1. Cd2ZnTe3 in P3m1, -0.5% biaxial strain in the (0001) plane: DFT (r2SCAN) theoretical smallest direct gap 1.166 eV
2. 2H-tungsten(IV) sulfide, pressurized to 4.5 GPa: HSE06+D3(BJ) theoretical smallest direct gap 2.341 eV; vs lab value: WS2 (P63/mmc) at ambient pressure: smallest direct gap 1.97 eV (spectroscopic ellipsometry)
3. Sb2Se2Te in R3m, +2.4% [1-100] uniaxial strain: LC-ωPBE theoretical smallest direct gap 4.348 eV
4. magnesium telluride in P-3m1: HSE06+D3(BJ) theoretical smallest direct gap 2.703 eV; vs lab value: MgTe (F-43m): band gap 3.6 eV
5. BeHg2ZnTe4 in R3m, +2.4% (10-10) biaxial strain: GW (G0W0 from r2SCAN) theoretical smallest direct gap 0.487 eV
6. AgCu2PS4 in Pmn21: B3PW91 theoretical smallest direct gap 2.939 eV
7. ordered In0.8Ga0.2As in Imm2: hybrid DFT (HSE06) theoretical smallest direct gap 0.469 eV; vs lab value: In0.8Ga0.2As (alloy, zinc blende, F-43m): band gap 0.52 eV (film, 300 K, photoluminescence)
8. RbC2N2Br in C2/m, -0.75% biaxial strain in the (001) plane: DSH theoretical smallest direct gap 9.494 eV
9. Ga5AlP6 in P31m, at the lattice parameters of Ga5AlAs6: DFT (r2SCAN) theoretical smallest direct gap 1.447 eV
10. YGa3N4 in R3m: DFT (PBEsol) theoretical smallest direct gap 1.450 eV
11. YTlSSe in P-6m2, -1.2% [0001] uniaxial strain: hybrid DFT (HSE06) theoretical smallest direct gap 3.019 eV, energy relative to the unstrained structure 0.834 meV/atom, uniaxial stress (tension positive) -0.800 GPa
12. wurtzite BP in P63mc, -1.6% uniaxial strain along [0001]: DFT (r2SCAN) theoretical smallest direct gap 2.841 eV; vs lab value: BP (F-43m): smallest direct gap 4.25 eV (film, photo- and electroreflectance)
13. Ag3Tl2BiO6 in C2/m: hybrid DFT (HSE06) theoretical smallest direct gap 2.498 eV
14. BaSrBiSbO6 in Cm: rev-vdW-DF2 theoretical smallest direct gap 2.611 eV
15. ordered Ga0.5Al0.5P0.75Sb0.25 in R3m, shear strain of +4.5% between the [0001] and [1-100] directions: evGW@r2SCAN theoretical smallest direct gap 1.352 eV
16. AlBiO4 in Cmcm: evGW0@r2SCAN theoretical smallest direct gap 2.042 eV
17. 2H-YCuO2 in P63/mmc: GLLB-SC theoretical smallest direct gap 4.951 eV
18. ordered Cd0.75Zn0.25Te0.75S0.25 in Pmm2, -1% [001] uniaxial strain: DD-RSH-CAM+SOC theoretical smallest direct gap 1.418 eV
19. ZnCdSn2P2As2 in C2, +2% uniaxial strain along [001]: r2SCAN0 theoretical smallest direct gap 1.615 eV
20. chalcopyrite CuBSe2 in I-42d, -4.5% (100) biaxial strain, out-of-plane dimension fixed: DFT-LDA theoretical smallest direct gap 1.038 eV
21. HgSbO2I in P21/m: hybrid DFT (HSE06) (remark: doubtful: it relaxed to a cell whose proportions differ from the given one's by over 8%) theoretical smallest direct gap 2.759 eV, reciprocal of the direction-averaged inverse hole effective mass 1.037 m_e, G_VRH 8.35 GPa, Hill Young's modulus EH 20.15 GPa, Poisson's ratio from the Hill-averaged bulk and shear moduli 0.207, longitudinal sound speed in the polycrystalline material 1.911 km s⁻¹
22. beryllium telluride in P42/mnm: hybrid DFT (HSE06) theoretical smallest direct gap 2.948 eV; vs lab value: BeTe (zinc blende, F-43m): smallest direct gap 4.1 eV (300 K, optical reflection)
23. Cs3KS2 in P-4m2: PBEsol+SOC theoretical smallest direct gap 1.905 eV
24. SnGe in C2/m, at 4 GPa: HSEsol theoretical smallest direct gap 0.549 eV
25. BaSrCdP2 in Cmc21: hybrid DFT (HSE06) theoretical smallest direct gap 1.586 eV
26. Ga2AlP2Sb in I-4m2: hybrid DFT (HSE06) theoretical smallest direct gap 1.267 eV
27. CsAg2Cl3 in Immm: M06-SX theoretical smallest direct gap 3.845 eV
28. ordered Sc0.4Ga0.6N in Imm2: hybrid DFT (HSE06) theoretical smallest direct gap 3.688 eV
29. CdI2-type silicon(IV) sulfide, +3% (0001) biaxial strain, out-of-plane dimension fixed: HSE06+D3 theoretical smallest direct gap 2.820 eV, energy relative to the unstrained structure 24.49 meV/atom, half-trace of the in-plane stress tensor (compression negative) 6.759 GPa
30. RuIn3 in P42/mnm, +2.4% [110] uniaxial strain, lateral dimensions fixed: hybrid DFT (HSE06) theoretical smallest direct gap 1.004 eV
31. SrBa2PbTeSe3 in Pm: hybrid DFT (HSE06) theoretical smallest direct gap 2.885 eV
32. CuCdGaS3 in Cm, at the lattice parameters of CuCdAlS3: DFT (r2SCAN) theoretical smallest direct gap 0.609 eV